DFT results

[HSE06] AgCa₂GaTe₄ (I-42m): calculated smallest direct gap = 2.190 eV
[DD-RSH-CAM] InGa₃Al₄N₈ (P3m1): calculated band gap = 3.1 eV
[GW (G0W0 from HSE06)] NaYO2 (I41/amd): calculated band gap = 6.9 eV
[LDA] RhPt₂Cu₄Ni (I4/mmm), -0.5% biaxial strain in the (001) plane: calculated band gap = 0.0 eV
[rev-vdW-DF2] Ag2CoGeSe4 (Pmn21), spins up-down-up-down: magnetic moment = 0.0 μB/atom
[PBEsol] V₅W₃Pd₄ (Imm2) (remark: doubtful: the average over energy may be far from the value at the Fermi level itself, and can even change the other way): density of states within about 0.4 eV of the Fermi level = 0.842 states/eV per atom
[HSE06] TlI-type SnS, +2% biaxial strain in the (010) plane, other dimensions held: calculated smallest direct gap = 1.305 eV, hole mass (harmonic mean over directions) = 0.157 m_e [observed: unstrained SnS (orthorhombic, Pnma): smallest direct gap = 1.3 eV (bulk), hole mass = 0.95 m_e (density-of-states)]
[HSE06] MgAl₂Se₄ (I-42m): calculated band gap = 3.1 eV
[MACE-MPA-0+D3(BJ) (machine-learned potential)] SrLa₂HfO₆ (R-3): shear modulus (Hill average) = 52.13 GPa, Young's modulus (Hill average) = 131.9 GPa, elastic constant C11 = 208.4 GPa, elastic constant C12 = 90.67 GPa, elastic constant C13 = 36.61 GPa, elastic constant C33 = 135.8 GPa
[PBEsol] CaRuFeP₂ (I-4m2): lowest optical phonon at the zone centre (negative if imaginary) = 185.4 cm⁻¹
[r2SCAN] VS (Pnma), -0.8% biaxial strain in the (010) plane: density of states within about 0.2 eV of the Fermi level = 0.869 states/eV per atom, energy relative to the unstrained cell = 1.779 meV/atom, mean in-plane stress, positive in tension = -2.607 GPa
[PBEsol+DMFT] Co₂Ni₂Cu₃ (Imm2), at 16 GPa: calculated band gap = 0.0 eV
[r2SCAN] FeAg₂Cu₃Sn₆ (P3m1): density = 8.053 g/cm³, mean distance to the nearest neighbour = 2.649 Å, lattice constant a = 4.197 Å, lattice constant c = 15.88 Å, mean distance from the Fe site to its 8 nearest neighbours = 2.681 Å
[PBEsol] Au₂AlGaO₄ (R-3m): lowest optical phonon at the zone centre (negative if imaginary) = 55.80 cm⁻¹
[rMS-RPBEl] Ti₂Sn (P6₃/mmc): density of states within about 0.2 eV of the Fermi level = 0.529 states/eV per atom
[evGW0@r2SCAN] C₁₆H₄Cl₄N₄ (P-1), +0.5% biaxial strain in the (010) plane: calculated band gap = 3.3 eV
[PET-MAD-S 1.6 (machine-learned potential)] Sr₂Pd₄As₃Bi (P-4m2): elastic constant C44 = 28.08 GPa, Poisson's ratio (Hill average) = 0.360, longitudinal speed of sound in a polycrystal = 3.884 km/s, transverse speed of sound in a polycrystal = 1.818 km/s, elastic Debye temperature = 220.3 K
[r2SCAN] InAl₂Ga₂Sb₅ (Cc): formation energy = -0.2 eV/atom
[MS-B86bl] CsCl-type PbSe, at 6 GPa: density of states within about 0.2 eV of the Fermi level = 0.430 states/eV per atom, mean Fermi velocity = 6.066 10⁵ m/s
[PBEsol] Hf₄Mo (R-3m) (remark: without LO-TO splitting): highest zone-center phonon = 191 cm-1
[r2SCAN] Rb₂Sb₂OSe₃ (P1): bulk modulus = 12 GPa
[r2SCAN] UReB₃ (P6₃/mmc): lattice constant a = 5.061 Å, lattice constant c = 5.097 Å, density = 13.41 g/cm³, mean distance to the nearest neighbour = 2.011 Å, shortest distance from U to its first shell of neighbours = 2.573 Å, longest distance from U to its first shell of neighbours = 2.736 Å [observed: a = 5.083, c = 5.095 Å (diffraction)]
[WC] WMoCo6 (P-6m2): density of states within about 0.2 eV of the Fermi level = 0.775 states/eV per atom, spin polarisation near the Fermi level = -2.33 %, largest spin moment on one atom = 0.367 μB
[PBEsol] SrLa₂RuO₆ (R-3): largest spin moment on one atom = 1.440 μB
[r2SCAN] La₂NiGaO₆ (C2/m), spins ferromagnetic: largest spin moment on one atom = 0.912 μB
[PBEsol] Ti₂Rh₂Co₂ZnAl (P-4m2): lowest optical phonon at the zone centre (negative if imaginary) = 130.5 cm⁻¹
[HSE06] TlBiCl₆ (R-3m): calculated band gap = 1.8 eV
[HSE06] SnHg₂STe₂ (P-3m1): calculated band gap = 0.0 eV
[HSE06] CuSbTe (Pmn2₁): density of states within about 0.2 eV of the Fermi level = 0.277 states/eV per atom
[HSE06+D3] Te₂O₂SeS (Pm), +2% biaxial strain in the (001) plane (remark: doubtful: two programs disagree under rev-vdW-DF2): lattice constant a = 4.503 Å
[HSE06] CaCoGe (P4/nmm), at 9 GPa: calculated band gap = 0.0 eV
[PBEsol] CdInBiTe (R3m) (remark: without LO-TO splitting): highest zone-center phonon = 150 cm-1